Calculations on AuTlTe2 (space group I-4m2) (-1.5% biaxial strain in the (001) plane) with DFT-PBEsol yield an atomic volume of 28.2 Å3/atom. Experimentally, unstrained La1 Pt5 (P6/mmm) has a volume of 18.42 Å³/atom (diffraction). Calculations on La1 Pt5 (space group No. 191) ((0001) plane strained biaxially by -1.5%) with DFT-PBEsol yield an atomic volume of 17.9 Å3/atom.